Simulation summary

TiS3 (titanium trisulphide) (Cmcm), +1.5% equibiaxial strain in (010), other strain components zero by r2SCAN+D3(BJ) (remark: without LO-TO splitting) -> highest Γ-point phonon frequency 573 cm-1 [expt.: unstrained TiS3 (monoclinic, P21/m): highest zone-centre phonon 556 cm⁻¹ (300 K, Raman spectroscopy)]
CdAlBiS (R3m) by DFT-PBEsol -> lowest q = 0 optical phonon frequency ν_opt (minus sign if imaginary) 38.00 cm-1
HfPtSi (F-43m) by WC -> m_e* 1.04 mₑ
Ir2ZnGa (Fm-3m) by DFT-r2SCAN -> ρ(300 K) 2.9 μΩ-cm